Calculated properties

1. Ti2CO (R-3m): DFT-PBEsol bulk modulus B 242 GPa
2. NbIrCo2 (P4/mmm, no. 123): DFT-PBEsol (remark: without LO-TO splitting) highest optical phonon frequency at Γ 241 cm⁻¹
3. CoSbS (P213, no. 198): DFT (LDA) calculated E_g 0.53 eV; vs experimental value: CoSbS (Pbca): optical gap 0.62 eV (roughly, below 200 K, by extrapolating the optical absorption edge, on a single crystal)
4. K2PdBr4 (P4/mmm, no. 123), +2% uniaxial strain along [001]: PBEsol0 calculated E_g^dir 3.223 eV; vs experimental value: unstrained K2PdBr4 (P4/mmm): optical gap 1.82 eV (single crystal, 8 K, optical absorption)
5. BeZnS2 (P3m1, no. 156): DFT-HSE06 calculated E_g 4.19 eV
6. ZnAl2O4 spinel (Fd-3m, no. 227), +0.8% uniaxial strain along [001]: DFT-PBEsol cell volume per atom 9.5 Å^3/atom; vs experimental value: unstrained ZnAl2O4 (Fd-3m): volume 9.46 Å³/atom (diffraction)
7. CuScO2 (R-3m, no. 166): DFT-r2SCAN cell volume per atom 10.8 Å^3/atom; vs experimental value: CuScO2 (P63/mmc): volume 12.74 Å³/atom (290 K, diffraction)
8. cubic diamond (C), +0.8% biaxial strain in the (001) plane: DFT-PBE E(ε) − E(0) 2.577 meV/atom, mean in-plane normal stress in the tension-positive convention 8.912 GPa
9. InPS4 (I-4, no. 82): HSE06@PBE calculated E_g^dir 3.545 eV; vs experimental value: band gap 3.44 eV
10. YLiGe (P63mc, no. 186): DFT-PBEsol C33 114.3 GPa, C44 64.67 GPa, ν (Hill average) 0.167, aggregate compressional wave velocity V_P 5.465 km s⁻¹, polycrystalline transverse sound velocity 3.456 km s⁻¹, Θ_D (elastic) 421.1 K
11. InBPSb (P3m1, no. 156): DFT-PBEsol (remark: without LO-TO splitting) highest optical phonon frequency at Γ 658 cm⁻¹
12. antiperovskite Sc3InC: PET-OMAD-S (machine-learned potential) (remark: without LO-TO splitting) highest optical phonon frequency at Γ 433 cm⁻¹
13. alpha-Ti (P63/mmc): PET-OMAD-S (machine-learned potential) G_VRH 47.74 GPa, Young's modulus (Voigt–Reuss–Hill average) 124.9 GPa, C11 174.6 GPa, C12 79.09 GPa, C13 68.93 GPa, C33 195.9 GPa; vs experimental value: shear modulus 43.8 GPa (293 K), Young's modulus 106 GPa (99.8-99.9% pure), C11 162.4 GPa (single crystal), C12 92 GPa (α, hexagonal close-packed, single crystal, 298 K, adiabatic), C13 68 GPa (hcp, 4 K), C33 181 GPa (α (hcp), single crystal, 298 K)
14. rutile ZnF2 (P42/mnm), +3% biaxial strain in the (001) plane, other dimensions held: DFT-PBEsol average nearest-neighbour interatomic distance 2.057 angstrom, shortest F–neighbor distance in the first coordination shell 2.057 angstrom, distance from fluorine to the furthest atom in its first coordination sphere 2.108 angstrom
15. AlPb3 (Pm-3m): DFT-PBE (remark: doubtful) mean density of states in a window of roughly ±0.4 eV centred on E_F 0.579 states/eV per atom, G_VRH 8.03 GPa, Young's modulus (Voigt–Reuss–Hill average) 22.59 GPa, ν (Hill average) 0.408, aggregate compressional wave velocity V_P 2.359 km s⁻¹, polycrystalline transverse sound velocity 0.931 km s⁻¹
16. zinc-blende SiGe (F-43m), -2.4% biaxial strain in the (001) plane: DFT-PBEsol softest optical mode frequency at q = 0 (negative if unstable) 419.7 cm⁻¹
17. TiAgAl2 (P3m1, no. 156): DFT-PBEsol cell volume per atom 16.2 Å^3/atom
18. RbLuS2 (R-3m, no. 166): DFT-PBEsol softest optical mode frequency at q = 0 (negative if unstable) 71.72 cm⁻¹, average κ_L at 300 K 4.614 W m-1 K-1, lattice contribution to the thermal conductivity normal to the c axis at 300 K 5.492 W m-1 K-1, c-axis component of the lattice thermal conductivity tensor at 300 K 2.859 W m-1 K-1, isotropic average of the lattice thermal conductivity tensor at 300 K in the absence of isotopic disorder 4.680 W m-1 K-1
19. 3R-CuGaO2, at 10 GPa: PET-OMAD-S (machine-learned potential) softest optical mode frequency at q = 0 (negative if unstable) 115.0 cm⁻¹, average κ_L at 300 K 20.92 W m-1 K-1, lattice contribution to the thermal conductivity normal to the c axis at 300 K 18.17 W m-1 K-1, c-axis component of the lattice thermal conductivity tensor at 300 K 26.42 W m-1 K-1, isotropic average of the lattice thermal conductivity tensor at 300 K in the absence of isotopic disorder 21.30 W m-1 K-1
20. Ga2AlP3 (I-4m2, no. 119): PET-OMat-S (machine-learned potential) cell volume per atom 20.9 Å^3/atom
21. YGaN2 (P-4m2, no. 115), -3% biaxial strain in the (001) plane: DFT-PBEsol out-of-plane strain normal to (001) 3.808 %
22. Al, +1.6% biaxial strain in the (111) plane, other dimensions held: DFT-r2SCAN phonon-induced electrical resistivity parallel to the basal plane at 300 K 2.374 μΩ cm, phonon contribution to the c-axis resistivity at 300 K 2.473 μΩ cm, dimensionless electron–phonon coupling λ_el-ph 0.418, mean free path of electrons at 300 K 23.87 nm; vs experimental value: unstrained Al (Fm-3m): resistivity 2.655 μΩ cm (293 K, 99.99+% pure), resistivity 2.7 μΩ cm, electron–phonon coupling constant 0.38 (by McMillan's formula)
23. TaRuAgAl (I-4m2, no. 119): DFT (LDA) mean density of states in a window of roughly ±0.2 eV centred on E_F 0.938 states/eV per atom, mean carrier speed at the Fermi energy 3.208 10⁵ m/s
24. ScYAl2N4 (P4mm, no. 99): MACE-MPA-0+D3(BJ) (machine-learned potential) (remark: without LO-TO splitting) highest optical phonon frequency at Γ 788 cm⁻¹